Computed values

When Fr₂KVF₆ (R3̄m) is calculated with r²SCAN+U, the splitting between the top valence band and the next same-spin band is 0.00 eV.

When Mg₂Ag₅Al₃ (C2/m) is calculated with r2SCAN, the bulk modulus K is 84 GPa.

When HfCuAl₂ (P4/mmm) is calculated with r2SCAN, the 11 component of the elastic stiffness tensor in Voigt notation is 209 GPa, the 12 component of the elastic stiffness tensor in Voigt notation is 91.7 GPa, the 13 component of the elastic stiffness tensor in Voigt notation is 75.9 GPa, the 33 component of the elastic stiffness tensor in Voigt notation is 215 GPa, the 44 component of the elastic stiffness tensor in Voigt notation is 101 GPa and the 66 component of the elastic stiffness tensor in Voigt notation is 88.6 GPa.

When Ca₂PdPt₃Ga₄ (P4̄m2) is calculated with r2SCAN, the 11 component of the elastic stiffness tensor in Voigt notation is 118 GPa, the 12 component of the elastic stiffness tensor in Voigt notation is 90.2 GPa, the 13 component of the elastic stiffness tensor in Voigt notation is 112 GPa, the 33 component of the elastic stiffness tensor in Voigt notation is 150 GPa, the 44 component of the elastic stiffness tensor in Voigt notation is 36.2 GPa and the 66 component of the elastic stiffness tensor in Voigt notation is 25.2 GPa.

We ran r2SCAN on Mn₂Pd₆B (P4/mmm) and found that its E_f is -0.4 eV atom⁻¹.

We ran r²SCAN+U on Cr₂Te₄O₁₁ (P2₁/c) and found that its atomic volume is 15 Å3/atom. In experiments on it, the volume is 14.93 Å³/atom (diffraction).

When La2AgAu4Si3 (P-4m2) is calculated with r2SCAN, the calculated band gap with SOC is 0.00 eV.

We ran r²SCAN+rVV10 on K₂TeCl₆ (P2₁/c) and found that its atomic volume is 28 Å3/atom. Measurements on K2TeCl6 (Fm-3m) find a volume of 28.96 Å³/atom (diffraction).

We ran r2SCAN on ScTaFe₄ (F4̄3m) and found that its J_s is 1.02 T and its spin polarization at the Fermi level is 11 %.

We ran r2SCAN on Cs₂LiAl₃F₁₂ (R3̄m) and found that its modulus of the lithium nuclear quadrupole coupling e²Qq/h is 0.012 MHz, its frequency of the uppermost Li NQR line is 0.006 MHz, its main component V_zz of the EFG tensor at Al is -2.94 ×10²¹ V/m², its aluminum electric field gradient (EFG) asymmetry parameter is 0.05, its modulus of the aluminum nuclear quadrupole coupling e²Qq/h is 10.4 MHz and its frequency of the uppermost Al NQR line is 3.12 MHz.

When cubic perovskite BaRuO₃ (Pm3̄m) is calculated with r2SCAN, the Im ε_inter at ħω = 3 eV is 6.8 and the Im ε_inter at ħω = 5 eV is 4.3.

We ran r2SCAN on La₆PtO₁₂ (R3̄) and found that its first-order pressure coefficient of the electronic gap is -9.2 meV/GPa, its calculated change in band gap per unit volumetric strain is 1.14 eV, its calculated V(∂E_g^dir/∂V) is 1.00 eV, its volume scaling exponent of the magnetic moment is 0.03 and its B is 125 GPa.

When In3Ga7Sn2 (P2/m) is calculated with r2SCAN, the E_f is 0.1 eV atom⁻¹.

When Na₃CrNp₂S₆ (C2/m) is calculated with HSE06, the calculated minimum vertical gap between the valence and conduction bands is 1.17 eV.

When LiRaLaTeO6 (F-43m) is calculated with HSE06, the calculated band gap is 5.2 eV.

When LaY5Al4 (P4/mmm) is calculated with r2SCAN, the per-atom electron population of the occupied Al(3p) states is 2.2 and the centre of gravity of the occupied Al 3p states with respect to the Fermi energy is -2.20 eV.